Computed values

HfZrTiN3 (P3m1), neutral Zr vacancy, 24-atom cell, from the pure elements | optB88-vdW (remark: doubtful: it includes the strain energy of another functional's geometry) | formation energy 2.66 eV
monoclinic NbSSe (Pm), neutral vacant Nb site (Va_Nb) (next to 4 S and 2 Se), cell size N_atoms = 36 | PBE+D3(BJ) (remark: doubtful: it relaxed to a cell whose proportions differ from the given one's by over 8%) | density of states within about 0.4 eV of the Fermi level 0.554 states/eV per atom
monoclinic Bi3SbTe6 (Cm), free-standing 2D crystal, 3-layer slab | PBEsol+D3 (remark: doubtful) | electron affinity 4.39 eV
Hf2Ti5N7 (C2/m), C substituting for N (site 4 of 4), 7.14% C | DFT (PBEsol) | density of states within about 0.4 eV of the Fermi level 0.370 states/eV per atom
6R-TaS2 (R3m), free-standing 2D crystal, 2-layer slab | rev-vdW-DF2 (remark: doubtful) | work function 5.25 eV [experimental value: TaS2 (P63/mmc): work function 5.6 eV]
Ni6InAs (P4/mmm) | DFT (PBE) | density of states within about 0.4 eV of the Fermi level 0.766 states/eV per atom
L12-ordered CuAu3(111), d_slab = 9.2 Å | r2SCAN meta-GGA (remark: doubtful: it includes the strain energy of another functional's geometry) | surface energy 0.93 J/m²
trigonal TaW2MoS8 (P3m1), neutral S antisite on the W site (S_W) (site 2 of 2), relative to the pure elements, supercell of 36 atoms | PBE+D3(BJ) | formation energy 5.43 eV
3C-SiC(110) (F-43m), 9.2 Å film with H-terminated surfaces | DFT (PBE) (remark: doubtful: it includes the strain energy of another functional's geometry) | surface energy relative to the bulk and H2 molecules -0.163 J/m²
alpha-Ga2O3, neutral O interstitial (O_i), cell size N_atoms = 40 | r2SCAN meta-GGA | computed widest gap near the Fermi level 2.455 eV | computed gap between filled and empty levels 2.455 eV [experimental value: undoped Ga2O3 (α, corundum, R-3c): band gap 5.1 eV]
orthorhombic In2GaTe3(100) (Immm), d_slab = 6.5 Å | DFT-LDA | surface energy 0.53 J/m²
orthorhombic CdHgZnS3(010) (Imm2), d_slab = 5.9 Å | PBE0@PBE | computed band gap 3.12 eV
C40 NbSi2(0001), d_slab = 6.6 Å | PET-OMAD-S (machine-learned potential) | surface energy 2.13 J/m²
C54 TiSi2 (Fddd), (001) surface, 10.7 Å film | revPBE | work function 3.60 eV [experimental value: TiSi2 (Fddd): work function 3.95 eV]
orthorhombic Zr3WRu2Si3 (Amm2) | DFT (PBE) | computed band gap 0.00 eV
wurtzite GaN(10-10) (P6_3mc), d_slab = 8.4 Å | RPBE+D3 | ionization potential 5.48 eV [experimental value: GaN (P63mc): ionisation energy 7.5 eV (p-type; sum of electron affinity and band gap)]
hexagonal ScOs2(10-10) (P6_3/mmc), d_slab = 8.9 Å | DFT (PBEsol) | work function 3.77 eV
Zr3W2Si3 (P63/mcm) | DFT (PBEsol) | density of states within about 0.4 eV of the Fermi level 0.537 states/eV per atom
orthorhombic Ga3Al2As5(100) (Imm2), d_slab = 8.1 Å | SCAN | electron affinity 4.00 eV
cubic Ge3N4 (I-43d), C substitutional on N (C_N), substituted fraction x = 1/16 | DFT (PBEsol) | lattice constant a 6.832 Å | mean distance from the doped site to its 3 nearest neighbours 1.900 Å | change in volume per atom 1.048 %
hexagonal RuIr (P-6m2) | revPBE | density of states within about 0.2 eV of the Fermi level 0.876 states/eV per atom | mean Fermi velocity 5.571 10⁵ m/s
hexagonal TaWS4 (P-6m2) | PBE+D3(BJ) | formation energy -1.04 eV per atom
Cd3SeTe2 (C2), neutral Cu interstitial, 24-atom cell | optB88-vdW | density of states within about 0.4 eV of the Fermi level 0.166 states/eV per atom
orthorhombic W2CoB2(100) (Immm), d_slab = 7.9 Å | DFT (PBEsol) | work function 4.76 eV